DFT results

DFT (LDA) predicts that CdZnTe2 (P3m1) (-1.5% biaxial strain in the (0001) plane) has a cell volume per atom of 29.8 Å³/atom. DFT-PBEsol predicts that rhombohedral BiAlO3 (R3c) (started as P1) has a ρ of 8.573 g/cm³, an average nearest-neighbor distance ⟨d_NN⟩ of 1.974 angstrom, a length of lattice vector a of 5.363 angstrom, a unit cell dimension c of 13.25 angstrom and a smallest separation between any bismuth atom and another atom of 2.342 angstrom. Measurements on it find a density of 8.201 g/cm³ (perovskite, from unit-cell volume) and a = 5.375, c = 13.393 Å (trigonal). PET-OMat-S (machine-learned potential) predicts that rocksalt LiCl has a cell volume per atom of 17.0 Å³/atom. As measured, it has a volume of 17.00 Å³/atom (diffraction). rev-vdW-DF2 predicts that SnTiTe4 (P-3m1) (at 4.5 GPa) has a length of lattice vector a of 3.844 angstrom, a unit cell dimension c of 12.48 angstrom, a ρ of 7.041 g/cm³, an average nearest-neighbor distance ⟨d_NN⟩ of 2.835 angstrom, a minimum first-shell coordination distance d_min of Te of 2.760 angstrom and a maximum distance from Te to its first-shell neighbors of 2.910 angstrom. DFT (LDA) gives Zr2AgC (P63/mmc) (-0.5% biaxial strain in the (0001) plane) a near-Fermi-level density of states (DOS, window half-width ≈ 0.2 eV) of 0.783 states/eV per atom. DFT-PBEsol predicts that ZrVSiGe (Pmm2) has a length of lattice vector a of 3.615 angstrom, a b of 7.318 angstrom, a unit cell dimension c of 4.837 angstrom, a ρ of 6.304 g/cm³, an average nearest-neighbor distance ⟨d_NN⟩ of 2.561 angstrom and a minimum first-shell coordination distance d_min of Ge of 2.510 angstrom. rigid-ion Morse (force field) predicts that ZrGeSi2O8 (C2) has a minimum optical phonon frequency ω_min at the Γ point (imaginary modes negative) of 74.53 cm⁻¹. revPBE gives Zr10CrSb5 (I422) a cell volume per atom of 22.3 Å³/atom.